DFT results

| compound | space group | system | functional | remark | result | experiment |
|---|---|---|---|---|---|---|
| InP | Imm2 | Sn substituting for P, under -1.2% of biaxial strain in the (110) plane, 1 in 16 | PET-OMAD-S (machine-learned potential) | - | substitutional energy 1.6 eV | - |
| tetragonal ordered Sc₀.₅In₀.₅N(110) | P4/mmm, tetragonal | thickness t = 4.5 Å | PET-OMAD-S+D3(BJ) (machine-learned potential) | - | γ_surf 1.5 J m-2 | - |
| GeSb2STe3 | R3m | Cd substituting for Sb (next to 6 Te), 1 in 8 | SevenNet-0 (machine-learned potential) | doubtful: it includes the strain energy of another functional's geometry | substitutional energy -0.4 eV | - |
| C54-Si₂Ti(001) | - | thickness t = 8.5 Å | PBEsol | - | γ_surf 2.1 J m-2 | - |
| wurtzite GaN | P63mc | (10-10) surface, 5.6 Å film | PBE | - | γ_surf 1.4 J m-2 | - |
| rhombohedral AlInO₄Zn(112̄0) | R3m, rhombohedral | thickness t = 8.2 Å | HSE06 | - | calculated E_gap 3.2 eV | - |
| AgTe2Se | I4/mmm | - | PBEsol | - | calculated E_gap 0.0 eV | - |
| M'-O₄TaY | P2/c, monoclinic | - | MACE-MPA-0+D3(BJ) (machine-learned potential) | - | atomic volume 12 Å³/atom | volume 12.25 Å³/atom (diffraction) |
| reidite (O₄SiZr) | - | (001)-oriented surface, thickness t = 10.5 Å | PBE | - | calculated E_gap 4.2 eV | bulk O4SiZr (I41/amd): band gap 7.1 eV (estimate from synchrotron-excited luminescence spectra) |
| tetragonal H₈LaO₈Y₇ | P4mm, tetragonal | - | LDA | doubtful: it includes the strain energy of another functional's geometry | alloy formation enthalpy from the P4/nmm parent compounds LaOH and YOH 10.45 meV atom⁻¹ | - |
| orthorhombic Al₂NbO₈Ta | Pnc2, orthorhombic | - | PBE | - | calculated widest gap in the density of states around E_F 2.936 eV; calculated energy gap between occupied and unoccupied states 2.936 eV | - |
| trigonal HfPtSe₆Sn | P3m1, trigonal | neutral selenium-site vacancy (site 4 of 6), supercell size: 36 atoms | PBE | doubtful: the moment doesn't fit the electron count, so bands are partly filled on this k-mesh | net μ_spin per cell 1.333 Bohr magnetons; maximum site-projected spin moment 0.443 Bohr magnetons | - |